Simulation summary

compound	space group	system	functional	remark	highest Γ-point phonon frequency [cm^-1]	experiment
GaS	-	sheet, +6% uniaxial strain in its plane, at right angles to a shortest lattice vector	PBE	without LO-TO splitting	341	-
HfN2Zr	P4/mmm	-	PBEsol	without LO-TO splitting	520	-
NbBPb2	R3m	-	PET-OMat-S (machine-learned potential)	doubtful: it relaxed to a cell whose proportions differ from the given one's by over 8%; without LO-TO splitting	437	-
BaCa2P2	Cmc2_1	-	MACE-MPA-0 (machine-learned potential)	without LO-TO splitting	279	-
molybdenum diselenide (MoSe2)	-	freestanding sheet, -1% biaxial strain in its plane	r²SCAN	without LO-TO splitting	356	-
TaNbC2	P-6m2	+0.8% biaxial strain in the (0001) plane	PBE	without LO-TO splitting	675	-
N6Ti5Zr	C2/m	-	PET-OMat-S (machine-learned potential)	without LO-TO splitting	579	-
Mg2SSe	P4/mmm	-1.5% uniaxial strain along [110]	PBEsol	without LO-TO splitting	274	-
CsCl-type rubidium iodide	Pm-3m	-	PBEsol	without LO-TO splitting	63	RbI (Fm-3m): highest zone-centre phonon 76 cm⁻¹ (film, far-infrared transmission)
Ag2GeO6Rb2Si	C2	-	MACE-MPA-0+D3(BJ) (machine-learned potential)	without LO-TO splitting	945	-
O4SiSn	Cmmm	+1.6% biaxial strain in the (001) plane	PBE	without LO-TO splitting	776	-
Mn2STe	P2_1/m	-	SevenNet-0 (machine-learned potential)	without LO-TO splitting	246	-